Al3GaSe6 (space group Cm) was studied in HSEsol, where its calculated band gap equals 2.87 eV.
Within DFT-HSE06, ordered Mg0.5Zn0.5GaAlO4 (space group Imm2) (ε_biax = -1.5% in the (001) plane) is found to have a calculated band gap of 5.52 eV.
Within GW (G₀W₀@r2SCAN), CFN (space group Pmmn) is found to have a calculated band gap of 10.34 eV.
Within DFT-HSE06, VPt2SSe5 (space group P3m1) (ferromagnetic (0001) sheets with alternating magnetization) is found to have a calculated band gap of 0.00 eV.
Within DFT-HSE06, Ca4FeNi2C5 (space group C2/m) (ε_biax = +3% in the (001) plane) (remark: not the ground state) is found to have a calculated band gap of 0.00 eV.
ScZn3AlO6 (space group R3m) was studied in SCAN+rVV10, where its calculated band gap equals 2.47 eV.
K4Na2SbBi (space group P-6m2) (-1.2% [1-100] uniaxial strain) was studied in DFT-HSE06, where its calculated band gap equals 0.58 eV.
Within MS-B86bl, Nb5Mn (space group P4/mmm) (-1% [100] uniaxial strain) is found to have a calculated band gap of 0.00 eV.
Na2TlPSe4 (space group I-42m) (fixed Na2TlPS4 cell) was studied in DSH, where its calculated band gap equals 2.95 eV.
Ga2AlN3 (space group P3m1) (ε_biax = -1% in the (0001) plane) was studied in DFT-r2SCAN, where its calculated band gap equals 2.92 eV. Experiment gives Ga2AlN3 (alloy, P63mc) a band gap of 4.09 eV (film, photoluminescence peak).
AgLaPt2Al2 (space group P-3m1) was studied in SCAN+rVV10, where its calculated band gap equals 0.00 eV.
Within sX-LDA, GaAlPAs (space group Pmm2) (-3% biaxial strain in the (001) plane, other dimensions held) is found to have a calculated band gap of 1.31 eV.